formula & space group & case & functional & remark & result & experiment \\
\hline
BeK2F4 & I-42m & - & r2SCAN & doubtful & harmonic average of the effective mass of holes over crystal directions 7.226 m_e & - \\
SrCu2Ga2 & P4/nmm & - & MACE-MPA-0 (machine-learned potential) & - & lowest optical phonon frequency at Γ (imaginary shown as negative) 29.93 cm⁻¹ & - \\
Cu2PbSeS2 & Cc & on the lattice of Cu2GeSeS2 & PBEsol & - & Θ$_D$ (elastic) 164.9 K & - \\
Kr & P63/mmc & - & QSGW & - & computed E$_g$ 12.49 eV & Kr (Fm-3m): band gap = 11.6 eV (exciton series limit in absorption and reflection) \\
ordered Hg$_{0.375}$Zn$_{0.625}$S$_{0.875}$Se$_{0.125}$ & P3m1, trigonal & - & r2SCAN & - & harmonic average of the effective mass of holes over crystal directions 0.364 m_e & - \\
Ir$_2$AlHf & Fm$\bar{3}$m, cubic & - & PBEsol+SOC & - & computed E$_g$ 0.00 eV & - \\
ZnMg$_5$Se$_3$Te$_3$ & P3m1, trigonal & +0.75% biaxial strain in the (11-20) plane & HLE17 & - & harmonic average of the effective mass of holes over crystal directions 0.600 m_e & - \\
Al$_6$CrZr & P4/mmm, tetragonal & - & r2SCAN & - & net magnetic moment μ 0.29 μ_B/atom & - \\